Simulation summary

With r²SCAN+rVV10, we obtain for Cl4 Pb1 Zn1 (No. 141) an average electron effective mass of 1.20 mₑ.
With DFT-r2SCAN, we obtain for BaCoGe (C2/m) a mean Bader charge on barium atoms of 1.24 e, a mean Bader charge on cobalt atoms of -0.30 e and a mean Bader charge on germanium atoms of -0.94 e.
Calculations on Au4 Ca2 Ga3 Sn1 (No. 115) with DFT-r2SCAN yield a real dielectric function ε1(633 nm) of -12 and an absorptive part ε2 of the complex permittivity for 633 nm light of 16.
With DFT-r2SCAN, we obtain for tetragonal zirconium trialuminide an enthalpy of formation of -0.53 eV per atom. Measurements on it find a formation enthalpy of -206.4 kJ/mol (D023 tetragonal (tI16), 298 K, solution calorimetry in liquid Al).
Calculations on Co1 Ru4 Zr5 (No. 123) with DFT-r2SCAN yield an enthalpy of formation of -0.63 eV per atom.
With DFT-r2SCAN, we obtain for Co2 Ir1 Y5 (No. 140) a calculated band gap of 0.00 eV.
Calculations on C12H16CoN6O2S2 (No. 2) with r²SCAN+rVV10 yield an average electron effective mass of 22.00 mₑ.
With DFT-r2SCAN, we obtain for LaMg7Al5 (Imm2) a real dielectric function ε1(633 nm) of -24 and an absorptive part ε2 of the complex permittivity for 633 nm light of 24.
Calculations on SrPd4Cu2Ga (R-3m) with DFT-r2SCAN yield a CIELAB lightness L* of 79, a redness (a*) of 0.00, a color parameter b* of 4 and a chroma (C*ab) of 4.
Calculations on Mn4 P4 Ta5 (No. 87) with DFT-r2SCAN yield a Ta 5d electron count per atom (filled states) of 4.2, a centroid of the occupied Ta 5d PDOS (EF = 0) of -3.39 eV, a Mn 3d electron count per atom (filled states) of 5.9, a centroid of the occupied Mn 3d PDOS (EF = 0) of -2.55 eV, a P 3p electron count per atom (filled states) of 3.6 and a centroid of the occupied P 3p PDOS (EF = 0) of -5.89 eV.
With DFT-r2SCAN, we obtain for Hf3 Nb2 Sn3 (No. 193) an orbital-resolved DOS at EF for Hf 5d (eV⁻¹ per Hf atom) of 0.89, an orbital-resolved DOS at EF for Nb 4d (eV⁻¹ per Nb atom) of 1.01, an orbital-resolved DOS at EF for Sn 5s (eV⁻¹ per Sn atom) of 0.015 and an orbital-resolved DOS at EF for Sn 5p (eV⁻¹ per Sn atom) of 0.067.
With DFT-HSE06, we obtain for Au1 I4 K1 O12 (No. 1) a calculated minimum vertical gap between the valence and conduction bands of 3.64 eV, a calculated Eg (with SOC) of 3.61 eV and a calculated minimum vertical band gap in the presence of SOC of 3.64 eV.
Calculations on Mg2 Pd3 Y2 (No. 12) with DFT-r2SCAN yield an enthalpy of formation of -0.71 eV per atom.
With DFT-r2SCAN, we obtain for Ti2 Zr3 (No. 15) an electron population outside the atomic regions per formula unit of 0.03.
With DFT-r2SCAN, we obtain for Ga1 Ge1 Y1 (No. 9) a principal component of the electric field gradient at the yttrium site of 1.11 ×10²¹ V/m², an Y quadrupolar asymmetry parameter ηQ of 0.39, a principal component of the electric field gradient at the gallium site of -2.35 ×10²¹ V/m², a Ga quadrupolar asymmetry parameter ηQ of 0.41, a Ga quadrupolar coupling magnitude of 9.72 MHz and a highest Ga NQR frequency of 5.00 MHz.
Calculations on Sr5CaAg2 (Immm) with DFT-r2SCAN (remark: metallic, and in good metals electrons carry most of the heat) yield a B/G of 2.04, a longitudinal acoustic velocity of 2.95 km s⁻¹, a transverse wave speed cT of 1.61 km s⁻¹, an average speed of sound of 1.79 km s⁻¹, a Debye temperature TD of 152 K and a minimum lattice thermal conductivity of 0.28 W/(m·K).
With DFT-r2SCAN, we obtain for Ga2 Pd9 Sr1 (No. 141) a spectral reflectance R(λ) at 450 nm of 52 %, a spectral reflectance R(λ) at 550 nm of 55 %, a spectral reflectance R(λ) at 633 nm of 56 % and a spectral reflectance R(λ) at 650 nm of 56 %.
Calculations on Fe4 Ta1 Zn1 (No. 216) with DFT-r2SCAN yield a Ta-site μ_spin magnitude (incl. SOC) of 0.79 μ_B, a Fe-site μ_spin magnitude (incl. SOC) of 2.21 μ_B and a total spin magnetization with SOC of 7.21 μB per formula unit.
Calculations on C2 N7 O6 Rb1 (No. 2) with DFT-r2SCAN yield a shortest N–O distance of 1.21 angstrom, a smallest nitrogen–nitrogen separation d_min of 1.32 angstrom, a shortest C–N distance of 1.34 angstrom, a smallest carbon–carbon separation d_min of 1.46 angstrom and a shortest Rb–N distance of 3.00 angstrom.
With DFT-r2SCAN, we obtain for YAg2Zn4 (I4/mmm) an unscreened free-carrier plasma energy ħω_p of 5.26 eV, a lowest principal unscreened plasma frequency of 4.95 eV, a lowest volume plasmon energy Ep of 11.64 eV, a negative of the ratio of the real to the imaginary part of the permittivity at 633 nm of 0.18, a solar absorptance of an opaque sample of 37 % and a daylight transmittance of a 10 nm film of 23 %.
With r²SCAN+rVV10, we obtain for YCuMnTe3 (Cmcm) a volume of 28.2 Å³ per atom.
With DFT-r2SCAN, we obtain for Rh4 Ti1 Zn2 Zr1 (No. 123) an incompressibility of 201 GPa.
Calculations on ZnC4N4H2S6 (No. 60) with r²SCAN+rVV10 yield a ⟨V_Bader⟩(Zn) of 13.3 Å^3, a ⟨V_Bader⟩(C) of 9.0 Å^3, a ⟨V_Bader⟩(N) of 13.4 Å^3, a ⟨V_Bader⟩(H) of 2.8 Å^3 and a ⟨V_Bader⟩(S) of 27.8 Å^3.
Calculations on Ag1 Ge1 Pt5 (No. 123) with DFT-r2SCAN yield a plasma frequency ωp of 5.67 eV, a Fermi-surface rms average of vF of 5.41 ×10⁵ m/s, a resistivity–mean free path product (ρλ) of 9.56 ×10⁻¹⁶ Ω m², a smallest principal plasma frequency of 5.21 eV, a Drude plasma energy (maximum over directions) of 5.88 eV and a product of bulk resistivity and mean free path (ρ0λ) along the optimal axis of 9.23 ×10⁻¹⁶ Ω m².